* nickelous oxide (NiO) in No. 225, (110) in-plane biaxial strain of +1.6%, no out-of-plane cell relaxation: DFT-r2SCAN (remark: not the ground state) maximum atom-resolved spin moment 1.698 μB; vs measured: unstrained NiO (rocksalt (cubic), antiferromagnetic, Fm-3m): ordered moment 1.77 μB (for Ni)
* R-phase bismuth iron oxide, (0001)-plane biaxial strain: +1%: DFT-PBEsol maximum atom-resolved spin moment 3.643 μB; vs measured: BiFeO3 (R3c): ordered moment 3.9 μB (for Fe, give or take 0.2, including the spin that spreads onto neighbouring oxygen, at 5 K, by inelastic neutron scattering, on a single crystal)
* TiBiSc2O6 in R3: DFT-PBEsol maximum atom-resolved spin moment 0.216 μB
* Cs2Rb2Cr2O5 in No. 15: PBE+U maximum atom-resolved spin moment 2.800 μB
* CaFeCoO4 in No. 59: PBE+U maximum atom-resolved spin moment 4.260 μB
* Ca3MnGe2O8 in No. 15: DFT-r2SCAN maximum atom-resolved spin moment 4.550 μB
* VS2, sheet: MS2 maximum atom-resolved spin moment 0.904 μB
* Ba2ZnOsO6 in No. 225, at a pressure of 3 GPa: HSEsol maximum atom-resolved spin moment 0.924 μB
* matlockite-type samarium oxide chloride, (110)-plane biaxial strain: +0.8%: DFT-HSE06 maximum atom-resolved spin moment 4.888 μB
* Ba2H6CoO6 in No. 14, (010)-plane biaxial strain: +1.2%: DFT-PBE maximum atom-resolved spin moment 2.440 μB, E_strain 0.606 meV per atom, avg. in-plane stress (+ = tension) 0.712 GPa
* manganese thiophosphate (MnPS3) in No. 12, ε_[100] = -3%, uniaxial: rev-vdW-DF2 maximum atom-resolved spin moment 4.131 μB, E_strain 5.286 meV per atom, applied uniaxial stress (σ > 0 for tension) -2.784 GPa; vs measured: unstrained MnPS3 (monoclinic layered, antiferromagnetic, C2/m): ordered moment 4.43 μB (for Mn, neutron powder diffraction)
* MgMnSe2 in P-4m2: r2SCAN+rVV10 maximum atom-resolved spin moment 4.256 μB
* Rb3Co2Nb3O12 in No. 189: PBE+U maximum atom-resolved spin moment 2.850 μB
* Na4CuVO5 in No. 63: PBE+U maximum atom-resolved spin moment 1.010 μB
* TiVO4 in No. 119, ε_[001] = +1.2%, uniaxial: DFT-HSE06 maximum atom-resolved spin moment 0.897 μB
* terbium monoarsenide (TbAs) in No. 139: DFT-r2SCAN maximum atom-resolved spin moment 5.812 μB; vs measured: TbAs (Fm-3m): ordered moment 7.7 μB (powder, for Tb, neutron diffraction)
* CaFeSi2O6 in C2/c, -2.25% uniaxial strain along [001]: PBEsol+U maximum atom-resolved spin moment 3.678 μB
* GdNiAl9 in P63/mmc: PBE+U maximum atom-resolved spin moment 6.980 μB
* MoVSe4 in No. 187: rSCAN maximum atom-resolved spin moment 1.116 μB
* HgNiP2O7 in No. 15: PBE+U maximum atom-resolved spin moment 1.820 μB
* MgFeF4 in Cmmm, -0.75% uniaxial strain along [001]: B3LYP maximum atom-resolved spin moment 3.732 μB
* GdZnTl in No. 194, (0001)-plane biaxial strain: +1.6%: DFT-PBEsol maximum atom-resolved spin moment 6.897 μB, avg. in-plane stress (+ = tension) 2.090 GPa
* TaTiO4 in Cmmm: DFT-HSE06 maximum atom-resolved spin moment 0.785 μB
* Rb2Mn2Ge2O7 in No. 162: DFT-r2SCAN maximum atom-resolved spin moment 4.550 μB
* CsPdNiF5 in No. 74: DFT-r2SCAN maximum atom-resolved spin moment 1.750 μB
* spinel MnIn2O4, (001)-plane biaxial strain: -0.75%: DFT-PBE maximum atom-resolved spin moment 3.981 μB, E_strain 0.803 meV per atom, avg. in-plane stress (+ = tension) -1.298 GPa
* KRbMn2O3 in No. 166, at a pressure of 3 GPa: DFT-HSE06 maximum atom-resolved spin moment 3.563 μB
* SnVS4, free-standing 2D crystal: DFT-HSE06 maximum atom-resolved spin moment 1.225 μB
* cubic cobalt zirconium hexafluoride, (110)-plane biaxial strain: +2%: r2SCAN+rVV10 maximum atom-resolved spin moment 2.622 μB
* ZnNi3O4 in R-3m, -1% biaxial strain in the (0001) plane: PBEsol+U maximum atom-resolved spin moment 1.702 μB
* CaTiCl5 in No. 15: DFT-PBEsol maximum atom-resolved spin moment 0.761 μB
* BaSrV2O6 in P-6m2: DFT-PBEsol maximum atom-resolved spin moment 0.217 μB